Sr3NiO4 in R-3c was studied in GAM, where its magnetic moment equals 0.2 Bohr magnetons per atom.
Within PBEsol, Sn5C3Ge2 in P3m1 (+3.38% shear strain between [1-100] and [11-20]) (remark: doubtful) is found to have a density of electronic states g(E) within roughly 0.2 eV on either side of the Fermi level of 0.182 states/eV per atom and an E_strained − E_unstrained of 3.558 meV per atom.
FrRbMnF5 in Pmmm was studied in r²SCAN+rVV10, where its volume equals 20 Å^3/atom.
Within r²SCAN, Sc6AsN5 in P31m (+1% biaxial strain in the (0001) plane, other dimensions held) is found to have an E_strained − E_unstrained of 2.935 meV per atom and a direction-averaged in-plane stress σip (positive for tension) of 2.913 GPa.
Rb2K2MgBi2 in R-3m (on the lattice of Rb2K2CdBi2) was studied in SCAN, where its calculated VBM–CBM gap equals 0.4 eV.
Within MN12-SX, CsGaTe2 in Ama2 (+0.75% shear strain between [100] and [001]) is found to have a calculated minimum direct band gap of 2.016 eV.
Within rVV10, Pb2Se3 in R-3m is found to have a density of electronic states g(E) within roughly 0.2 eV on either side of the Fermi level of 0.693 states/eV per atom.
Pd4AuCuSn2 in Pmmm (-1.5% biaxial strain in the (001) plane) was studied in PET-OMat-S (machine-learned potential) (remark: without LO-TO splitting), where its highest Γ-point phonon frequency equals 194 cm^-1.
Within MS-B86bl, GaSeBr7 in Pc (+2% uniaxial strain along [100]) is found to have a calculated VBM–CBM gap of 2.4 eV.
Within r²SCAN, ScInN2 in R-3m (on the lattice of YScN2) (remark: without LO-TO splitting) is found to have a highest Γ-point phonon frequency of 540 cm^-1.
dolomite (CaMgC2O6) was studied in r²SCAN+D3(BJ) (remark: without LO-TO splitting), where its highest Γ-point phonon frequency equals 1459 cm^-1. In the lab, it shows a highest zone-centre phonon of 1441 cm⁻¹ (295 K, Raman).
Within SOGGA11, CrAsSiO in Pmma is found to have an E_form of -0.4 eV/atom.
AuCuIn in P-6m2 was studied in PBEsol, where its density of electronic states g(E) within roughly 0.4 eV on either side of the Fermi level equals 0.247 states/eV per atom.
KFeF6 in R-3 was studied in PBEsol, where its optical constant k at λ = 193 nm equals 1.592.
Within HSE06, CrV3P4 in Pm (on the lattice of CrMn3P4) is found to have a calculated VBM–CBM gap of 0.0 eV.
HfTaSiGe in P21/m was studied in r²SCAN, where its E_form equals -0.5 eV/atom.